Calculated properties

formula & space group & case & functional & atomic volume [Å^3/atom] & measured \\
\hline
ZnIrBa$_2$O$_6$ & Fm$\bar{3}$m & - & DFT (r2SCAN) & 13.3 & - \\
MgHg$_2$STe$_2$ & I$\bar{4}$m2 & -0.5% isotropic strain within the (110) plane & DFT (r2SCAN) & 31.5 & - \\
V6RhPd & Pm-3 & - & MACE-MPA-0 (machine-learned potential) & 13.6 & - \\
SnW$_3$V$_2$ & Cmmm & - & SG4 & 15.4 & - \\
ordered In$_{0.4}$Sc$_{0.6}$N & R3m & - & DFT-PBEsol & 14.7 & - \\
Sn$_4$CuAu$_2$ & C2/m & - & DFT-PBEsol & 22.0 & - \\
AgNCO & P2$_1$/m & P = 1.5 GPa & PBEsol+D3(BJ) & 12.5 & AgNCO (P21/m) at ambient pressure: volume 14.89 Å³/atom (diffraction) \\
TaRuPb$_2$O$_6$ & P4/mmm & - & WC & 12.7 & - \\
AgLaCa$_2$Se$_4$ & Cmmm & - & DFT (r2SCAN) & 26.6 & - \\
GaFe$_6$Ge & P4/mmm & +3% isotropic strain within the (001) plane & DFT-PBEsol & 11.7 & - \\
Ti$_2$TaC & Cmmm & - & DFT-PBEsol & 14.0 & - \\
Ga$_2$In$_2$BAs$_5$ & Cm & - & DFT (r2SCAN) & 22.8 & - \\